Calculated properties

Calculations on GaInMn2O5 in P6_3/mmc with PBE+U yield a lattice parameter a of 3.430 Å and a unit cell dimension c of 23.04 Å.
With rev-vdW-DF2, we obtain for Mo4SeTe7 in P3m1 a lattice parameter a of 3.505 Å, a unit cell dimension c of 27.86 Å, a mass density of 7.597 g/cm3 and an average distance from each atom to its closest neighbor of 2.702 Å.
With rev-vdW-DF2, we obtain for As4SeO in Pc a lattice parameter a of 6.246 Å, a lattice parameter b of 10.85 Å, a unit cell dimension c of 3.773 Å, a mass density of 5.367 g/cm3, an average distance from each atom to its closest neighbor of 2.280 Å and a conventional-cell β of 107.3 deg.
In the lab, SnMg2S4 (Pnma) shows a = 12.967, b = 7.511, c = 6.226 Å (single crystal, 296 K, single-crystal X-ray diffraction, on the paper's own axes). In the lab, unstrained SnMg2S4 (orthorhombic, Pnma) shows a density of 3.237 g/cm³ (single crystal, calculated from X-ray cell). Calculations on olivine-type SnMg2S4 (-1.2% uniaxial strain along [010]) with GGA-PBE yield a lattice parameter a of 13.16 Å, a lattice parameter b of 7.503 Å, a unit cell dimension c of 6.279 Å, a mass density of 3.167 g/cm3, an average distance from each atom to its closest neighbor of 2.455 Å and a shortest Sn nearest-neighbour distance of 2.389 Å.
Calculations on Zn4S2SeTe in P3m1 (P3m1 order with 20% unlike pairs) with GGA-PBEsol yield a lattice parameter a of 3.957 Å, a unit cell dimension c of 13.01 Å, a mass density of 5.010 g/cm3 and an average distance from each atom to its closest neighbor of 2.383 Å.
With r²SCAN, we obtain for a sheet of WMoS3Se (-0.8% uniaxial strain in its plane, at right angles to a shortest lattice vector) a lattice parameter a of 3.225 Å, a lattice parameter b of 5.523 Å, an average distance from each atom to its closest neighbor of 2.419 Å, a thickness excluding van der Waals radii of 3.270 Å, a shortest Mo nearest-neighbour distance of 2.406 Å and a d_max from Mo to its first coordination shell of 2.528 Å.
Calculations on Si3C2Ge in I-4m2 (-4.5% biaxial strain in the (001) plane) with GGA-PBEsol yield a lattice parameter a of 3.106 Å, a unit cell dimension c of 15.53 Å, a mass density of 4.009 g/cm3, an average distance from each atom to its closest neighbor of 1.952 Å, a shortest Si nearest-neighbour distance of 1.866 Å and a d_max from Si to its first coordination shell of 1.890 Å.
With GGA-PBEsol, we obtain for Y3LaN4 in Cmmm (+1% biaxial strain in the (001) plane) a lattice parameter a of 7.098 Å, a lattice parameter b of 10.02 Å, a unit cell dimension c of 3.482 Å, a mass density of 6.191 g/cm3, an average distance from each atom to its closest neighbor of 2.466 Å and a shortest N nearest-neighbour distance of 2.431 Å.
As measured, InF3 (R-3c) has a = 5.41, c = 14.377 Å (diffraction) and a density of 4.39 g/cm³ (hexagonal, 298 K). Calculations on InF3 in R-3c with r²SCAN yield a lattice parameter a of 5.246 Å, a unit cell dimension c of 14.71 Å, a mass density of 4.884 g/cm3, an average distance from each atom to its closest neighbor of 2.083 Å, a shortest F nearest-neighbour distance of 2.083 Å and a d_max from F to its first coordination shell of 2.083 Å.
With DFT-LDA, we obtain for CoFe3 in Cmmm a lattice parameter a of 2.743 Å, a lattice parameter b of 3.900 Å, a unit cell dimension c of 7.799 Å, a mass density of 9.013 g/cm3 and an average distance from each atom to its closest neighbor of 2.382 Å.
Measurements on unstrained PbRb2O3 (Pnma) find a density of 5.69 g/cm³ (directly measured, not X-ray density). Calculations on PbRb2O3 in Cmcm (+1.6% uniaxial strain along [100]) with GGA-PBEsol yield a lattice parameter a of 10.95 Å, a lattice parameter b of 7.424 Å, a unit cell dimension c of 6.027 Å, a mass density of 5.775 g/cm3, an average distance from each atom to its closest neighbor of 2.318 Å and a shortest Pb nearest-neighbour distance of 2.031 Å.
Calculations on GeSi5N8 in Pm (+1.5% uniaxial strain along [010]) with GGA-PBE yield a lattice parameter a of 7.699 Å, a lattice parameter b of 3.000 Å, a unit cell dimension c of 7.723 Å, a mass density of 3.486 g/cm3, an average distance from each atom to its closest neighbor of 1.752 Å and a shortest Si nearest-neighbour distance of 1.726 Å.